| crystal | symmetry | system | method | result | expt. |
|---|---|---|---|---|---|
| ordered CrAl0.5In0.5Se3 | Cm | FM spin arrangement | r2SCAN+rVV10 | unit cell dimension a 19.19 angstrom; cell parameter along the b axis 3.845 angstrom; unit-cell parameter c 6.285 angstrom; mass density 5.155 g/cm^3; mean distance to the closest neighbouring atom 2.481 angstrom; β angle of the conventional unit cell 91.34 ° | - |
| MnFe2PdNi2 | Pmmm | under 4.5 GPa | PBEsol | unit cell dimension a 2.546 angstrom; cell parameter along the b axis 3.534 angstrom; unit-cell parameter c 7.587 angstrom; mass density 9.498 g/cm^3; mean distance to the closest neighbouring atom 2.445 angstrom; d_min(Pd–first shell) 2.546 angstrom | - |
| TiNbAl6 | C2/m | - | r²SCAN | unit cell dimension a 9.398 angstrom; cell parameter along the b axis 3.822 angstrom; unit-cell parameter c 7.649 angstrom; mass density 4.008 g/cm^3; mean distance to the closest neighbouring atom 2.699 angstrom; β angle of the conventional unit cell 114.1 ° | - |
| Ti4C3O | Cmmm | - | r²SCAN | unit cell dimension a 6.122 angstrom; cell parameter along the b axis 8.617 angstrom; unit-cell parameter c 3.038 angstrom; mass density 5.045 g/cm^3; mean distance to the closest neighbouring atom 2.133 angstrom | - |
| Ba3Nb2TiO9 | P-3m1 | - | r²SCAN | unit cell dimension a 5.752 angstrom; unit-cell parameter c 7.047 angstrom; mass density 6.495 g/cm^3; mean distance to the closest neighbouring atom 2.197 angstrom; d_min(O–first shell) 2.021 angstrom; d_max from O to its first coordination shell 2.053 angstrom | - |
| SrTa2Sb2O11 | Cm | - | r²SCAN | unit cell dimension a 9.328 angstrom; cell parameter along the b axis 5.879 angstrom; unit-cell parameter c 9.351 angstrom; mass density 5.825 g/cm^3; mean distance to the closest neighbouring atom 1.914 angstrom; β angle of the conventional unit cell 105.0 ° | - |
| Rb2PdPtO4 | C2 | chemically ordered, Amm2 | r²SCAN | unit cell dimension a 4.766 angstrom; cell parameter along the b axis 12.04 angstrom; unit-cell parameter c 5.995 angstrom; mass density 5.177 g/cm^3; mean distance to the closest neighbouring atom 2.181 angstrom | - |
| TiSnS2Se2 | C2/m | under biaxial strain of -0.8% in the (100) plane | r2SCAN+rVV10 | unit cell dimension a 13.68 angstrom; cell parameter along the b axis 3.559 angstrom; unit-cell parameter c 6.323 angstrom; mass density 4.733 g/cm^3; mean distance to the closest neighbouring atom 2.508 angstrom; d_min(Ti–first shell) 2.454 angstrom | - |
| AuTaS3 | Cmcm | at 16 GPa | r²SCAN | unit cell dimension a 3.234 angstrom; cell parameter along the b axis 13.57 angstrom; unit-cell parameter c 7.499 angstrom; mass density 9.567 g/cm^3; mean distance to the closest neighbouring atom 2.393 angstrom; d_min(S–first shell) 2.287 angstrom | - |
| α-KrF2 | - | - | HSE06+D3 | unit cell dimension a 4.270 angstrom; unit-cell parameter c 6.584 angstrom; mass density 3.369 g/cm^3; mean distance to the closest neighbouring atom 1.878 angstrom; d_min(F–first shell) 1.878 angstrom; d_max from F to its first coordination shell 1.878 angstrom | a = 4.179, c = 6.489 Å (single crystal, 148 K, single-crystal X-ray diffraction); KrF2 (solid): density 3.24 g/cm³ |
| CaSiP2O8 | C2/c | under uniaxial strain of -3.6% in the [001] direction | r²SCAN | unit cell dimension a 15.37 angstrom; cell parameter along the b axis 5.013 angstrom; unit-cell parameter c 7.419 angstrom; mass density 3.318 g/cm^3; mean distance to the closest neighbouring atom 1.611 angstrom; d_min(P–first shell) 1.501 angstrom | - |
| CsLiHgF6 | P-31c | - | r²SCAN | unit cell dimension a 5.422 angstrom; unit-cell parameter c 13.14 angstrom; mass density 4.511 g/cm^3; mean distance to the closest neighbouring atom 2.128 angstrom | - |